{"compound": "tetragonal Co1 Nb1 O4", "space_group": "I4_1md", "method": "r2SCAN", "total magnetic moment per atom [μB per atom]": 0.00}
{"compound": "rhombohedral N2 Pb2 Sc3", "space_group": "R-3m", "method": "r2SCAN", "maximum local magnetic moment [Bohr magnetons]": 0.06, "μ_0M_s [T]": 0.05, "magnitude of the spin polarisation P at the Fermi energy [%]": 21}
{"compound": "triclinic La3 Mo6 O24 Pb1", "space_group": "P1", "method": "r2SCANh", "E_f [eV/atom]": -2.47}
{"compound": "monoclinic Fe12 H1 Mn6 Si18", "space_group": "Pm", "system": "spin-unpolarized", "method": "r2SCAN", "volume [Å³/atom]": 10.1}
{"compound": "monoclinic Re5 W3 Zr4", "space_group": "Pm", "system": "(010)-oriented surface", "method": "r2SCAN", "γ_surf [J m⁻²]": 3.06}
{"compound": "monoclinic Ag5 B10 Cu1 O18", "space_group": "P2_1", "method": "r2SCAN", "bulk modulus K [GPa]": 88}
{"compound": "ZrZn3", "space_group": "P63/mmc", "method": "r2SCAN", "E_f [eV/atom]": -0.32}
{"compound": "hexagonal Mo3 N6 Y2", "space_group": "P6_3/mcm", "system": "(0001)-oriented surface", "method": "r2SCAN", "ionisation energy [eV]": 2.71}
{"compound": "monoclinic copper metavanadate", "space_group": "P2_1/c", "method": "HSE06", "theoretical band gap Eg [eV]": 3.51}
{"compound": "cubic Al12 W1", "space_group": "Im-3", "method": "r2SCAN", "shear modulus μ [GPa]": 64, "E [GPa]": 158}
{"compound": "LaYO2(CN2)", "space_group": "Pbam", "method": "r2SCAN+rVV10", "total magnetic moment per atom [μB per atom]": 0.00}
{"compound": "triclinic Na4 O5 Sb2", "space_group": "P1", "method": "HSE06", "theoretical Eg^dir [eV]": 3.63}
{"compound": "Ba6Mn5V2O3(PO4)(P2O7)5", "space_group": "P1", "method": "r2SCAN+U", "shear modulus μ [GPa]": 23, "E [GPa]": 61}
{"compound": "trigonal Cu1 Pd1 Sb2", "space_group": "P-3m1", "system": "(10-11)-oriented surface", "method": "r2SCAN", "γ_surf [J m⁻²]": 0.72}
{"compound": "RbY3(CN2)5", "space_group": "C2/c", "method": "HSE06", "theoretical band gap Eg [eV]": 4.40}
{"compound": "monoclinic Ge3 Ni4 Si1", "space_group": "P2_1/m", "method": "r2SCAN", "total magnetic moment per atom [μB per atom]": 0.00}
{"compound": "rhombohedral Ga1 Hf1 Se3", "space_group": "R3m", "method": "r2SCAN+rVV10", "volume [Å³/atom]": 24.9}
{"compound": "rhombohedral Ga1 Si4 Te1", "space_group": "R3m", "method": "r2SCAN+D4", "E_f [eV/atom]": -0.12}
{"compound": "tetragonal Be1 Cd1 S4 Si1", "space_group": "I-4", "system": "(103)-oriented surface", "method": "r2SCAN+rVV10", "remark": "may be polar", "γ_surf [J m⁻²]": 0.78}
{"compound": "AgInS2", "space_group": "R-3m", "experimental value": "volume 19.76 Å³/atom (diffraction)", "method": "r2SCAN", "volume [Å³/atom]": 19.9}
{"compound": "orthorhombic Ac1 Ag1 Ba1 Te3", "space_group": "Pnma", "method": "r2SCAN+rVV10", "calculated density [g cm⁻³]": 6.60, "ΔE vs. competing phases [meV atom⁻¹]": -13, "cohesive energy Ec [eV/atom]": 4.35}
{"compound": "LuCuZn2O4", "space_group": "R-3m", "system": "(10-14) surface", "method": "r2SCAN", "γ_surf [J m⁻²]": 1.05}
{"compound": "tetragonal Fe1 Ni12 Os1 Zn2", "space_group": "P4/mmm", "method": "r2SCAN", "total magnetic moment per atom [μB per atom]": 0.68}
{"compound": "tetragonal Mg2 O4 Pb1", "space_group": "P4_122", "method": "the study of doping limits (r2SCAN, against HSE06's band edges)", "lowest Fermi level attainable by p-type doping, referenced to the VBM [eV]": 1.36, "n-type pinning energy below the CBM [eV]": -0.12}
{"compound": "tetragonal zinc metaborate", "space_group": "I-42d", "method": "r2SCAN", "shear modulus μ [GPa]": 95, "E [GPa]": 242}
{"compound": "tetragonal Ca1 Eu2 Zn1", "space_group": "P4/mmm", "method": "r2SCAN", "mean E_vac for a set of vacancies [eV]": 1.33}
{"compound": "orthorhombic Ge2 N2 O1", "space_group": "Cmc2_1", "system": "(100)-oriented surface", "method": "r2SCAN+rVV10", "γ_surf [J m⁻²]": 2.15}
{"compound": "monoclinic As3 Bi4 Se1", "space_group": "Pm", "system": "(10-1)-oriented surface", "method": "RPBE", "γ_surf [J m⁻²]": 0.08}
{"compound": "hexagonal Cs2 F1", "space_group": "P6_3/mmc", "method": "r2SCAN+rVV10", "E_exf [meV Å⁻²]": 27.8, "non-dispersion part of the exfoliation energy [meV Å⁻²]": 23.6}
{"compound": "tetragonal Ag1 Cu2 P1 Se4", "space_group": "I-4", "method": "HSE06+D3", "theoretical Eg^dir [eV]": 1.27, "theoretical band gap with SOC [eV]": 1.19, "calculated density [g cm⁻³]": 5.71, "ΔE vs. competing phases [meV atom⁻¹]": 42}
{"compound": "trigonal Be4 Ho3 Si4 Y1", "space_group": "P-3m1", "method": "r2SCAN", "calculated density [g cm⁻³]": 5.87, "ΔE vs. competing phases [meV atom⁻¹]": -1, "density of states at the Fermi energy [per eV per atom]": 0.40}
{"compound": "tetragonal Cd2 In4 N7 Ni21 Sb1", "space_group": "P4/mmm", "method": "r2SCAN", "shear modulus μ [GPa]": 66, "E [GPa]": 179}